Formula  Space group  System  Method  Remark  Result  experimental value
tetragonal Al₂LuYO₆  No. 121  on the lattice of LaLuAl2O6  GGA-PBEsol  -  calculated minimum direct band gap 3.664 eV  -
C54 titanium digermanide  No. 70  -1.5% biaxial strain in the (001) plane  PET-OMat-S (machine-learned potential)  -  average volume per atom 15.8 Å^3/atom  unstrained TiGe2 (Fddd): volume 15.97 Å³/atom (diffraction)
gold (Au)  -  -  TPSS  -  K0 177 GPa  bulk modulus 180 GPa (fcc)
argutite (germanium dioxide)  -  -  rigid-ion Morse (force field)  -  average volume per atom 9.4 Å^3/atom  volume 9.23 Å³/atom (diffraction)
tetragonal In₂KCSb  No. 99  -  TPSS  doubtful  average DOS within approximately ±0.2 eV of the Fermi level 0.293 states/eV per atom  -
trigonal ordered Si₀.₅Sn₀.₅  No. 156  -  HSE06@PBE  -  calculated minimum direct band gap 0.615 eV  -
monoclinic ordered W₀.₈Mo₀.₂C  No. 8  -  GGA-PBEsol  -  ΔEf -0.24 eV per atom  -
Pt3CoSi4  Pm  -  PET-OMat-S (machine-learned potential)  -  polycrystalline shear modulus in the Voigt-Reuss-Hill approximation 75.09 GPa; Young's modulus (Voigt–Reuss–Hill average) 197.9 GPa; ν_VRH 0.318; longitudinal acoustic velocity (polycrystalline average) 5.075 km/s; vt (polycrystal) 2.622 km/s; Debye temperature from elastic constants 359.4 K  -
tetragonal Fe₂NaAs₂  No. 139  -  GGA-PBE  -  ΔEf -0.23 eV per atom  -
cubic Co₂Mo  No. 227  +0.75% uniaxial strain along [001]  GGA-PBEsol  -  magnetic moment 0.44 Bohr magnetons per atom  -
orthorhombic CuY₂CsS₄  No. 63  -  PET-MAD-S 1.6 (machine-learned potential)  -  minimum optical phonon frequency ω_min at the Γ point (imaginary modes negative) 54.89 1/cm  -
rhombohedral BiCuSe₂  No. 166  -  r²SCAN  -  average volume per atom 22.4 Å^3/atom  -
zinc-blende ZnS  No. 216  +3% biaxial strain in the (001) plane  GGA-PBE  -  D_calc 3.941 g/cm^3; mean nearest-neighbor separation 2.374 angstrom; minimum first-shell coordination distance d_min of S 2.374 angstrom; first-shell S bond distance (max.) 2.374 angstrom; ε⊥ (normal to the (001) plane) -3.559 %  unstrained ZnS (sphalerite, F-43m): density 4.079 g/cm³
cubic BiCdLi  No. 216  -  PET-OMat-S (machine-learned potential)  without LO-TO splitting  highest-frequency Γ mode without LO–TO splitting 205 1/cm  -
tetragonal Cu₆NiPt  No. 123  +4.5% biaxial strain in the (001) plane  GGA-PBE  -  average DOS within approximately ±0.2 eV of the Fermi level 0.472 states/eV per atom; E_strain 11.52 meV/atom; average of the two in-plane principal stresses (tension taken as positive) 2.745 GPa  -
orthorhombic FeCsS₂  No. 71  +3% biaxial strain in the (001) plane  GGA-PBE  -  first-shell Fe bond distance (max.) 2.237 angstrom; ε⊥ (normal to the (001) plane) -2.220 %  -
hexagonal PbHgOs₄  No. 187  -  GGA-PBEsol  -  ΔEf 1.28 eV per atom  -
tetragonal Cu₂SrSb₂  No. 129  +0.5% biaxial strain in the (001) plane  revTPSS  -  average DOS within approximately ±0.2 eV of the Fermi level 0.310 states/eV per atom  -
GeBi2Sb2Te7  P3m1  -1.5% biaxial strain in the (0001) plane  r²SCAN  doubtful: the result may have an error that comes from the set-up or the analysis  effective mass of electrons 0.10 m₀  -
monoclinic PtHfS₂Se₂  No. 6  -  GGA-PBEsol  -  effective mass of electrons 0.49 m₀  -
rhombohedral ordered In₀.₅Al₀.₅P  No. 160  -  SevenNet-l3i5 (machine-learned potential)  -  average volume per atom 23.5 Å^3/atom  -
trigonal HfSiC₂  No. 156  -  SevenNet-l3i5 (machine-learned potential)  -  polycrystalline shear modulus in the Voigt-Reuss-Hill approximation 35.59 GPa; Young's modulus (Voigt–Reuss–Hill average) 99.17 GPa; single-crystal elastic constant C11 257.6 GPa; single-crystal elastic constant C12 103.6 GPa; single-crystal elastic constant C13 87.28 GPa; single-crystal elastic constant C33 323.9 GPa  -
Cd4SeS3  P-43m  -  GGA-PBEsol  -  average volume per atom 25.6 Å^3/atom  -
hexagonal Ni₆Ge₂P  No. 189  -1% biaxial strain in the (0001) plane  DFT-LDA  -  average DOS within approximately ±0.2 eV of the Fermi level 0.224 states/eV per atom; E_strain 1.337 meV/atom; average of the two in-plane principal stresses (tension taken as positive) -1.705 GPa  -
trigonal ordered W₀.₂₅Mo₀.₇₅Se₀.₂₅Te₁.₇₅  No. 156  +1.5% biaxial strain in the (0001) plane  r²SCAN+rVV10  -  effective mass of electrons 0.46 m₀  -
rhombohedral PbCdMgGeO₆  No. 146  -  r²SCAN  -  D_calc 7.349 g/cm^3; mean nearest-neighbor separation 1.982 angstrom; unit cell dimension a 5.314 angstrom; c-axis length 14.21 angstrom; mean distance between the lead site and the 6 closest atoms 2.211 angstrom  -
Y2SiGeO7  Cm  -2% uniaxial strain along [010]  r²SCAN  -  unit cell dimension a 6.970 angstrom; b 8.888 angstrom; c-axis length 4.881 angstrom; D_calc 4.375 g/cm^3; mean nearest-neighbor separation 1.778 angstrom; minimum first-shell coordination distance d_min of Y 2.212 angstrom  -
monoclinic Cd₃S₂Se  No. 8  -2.25% biaxial strain in the (100) plane, other dimensions held  TPSS  -  effective mass of electrons 0.13 m₀  -
hexagonal protactinium nitride (PaN)  No. 194  -  r²SCAN  -  K0 198 GPa  -
MgZnSe2  Cm  +2.4% uniaxial strain along [001]  GLLB-SC  -  effective mass of electrons 0.18 m₀  -
NiAs-type aluminum arsenide  -  -  PBE+D3(BJ)  -  longitudinal acoustic velocity (polycrystalline average) 5.527 km/s; vt (polycrystal) 2.918 km/s; Debye temperature from elastic constants 371.2 K  AlAs (F-43m): longitudinal speed of sound 5.7 km/s (approximate, derived from GaAs/AlAs superlattice line frequencies with elastic model, along growth axis, Raman folded acoustic phonons), Debye temperature 416 K (single crystal)
monoclinic lanthanum lutetium oxide (LaLuO₃)  No. 12  -  PBE+D3  -  calculated electronic band gap 3.87 eV  LaLuO3 (Pnma): optical gap 5.6 eV (at an unstated temperature, on a single crystal)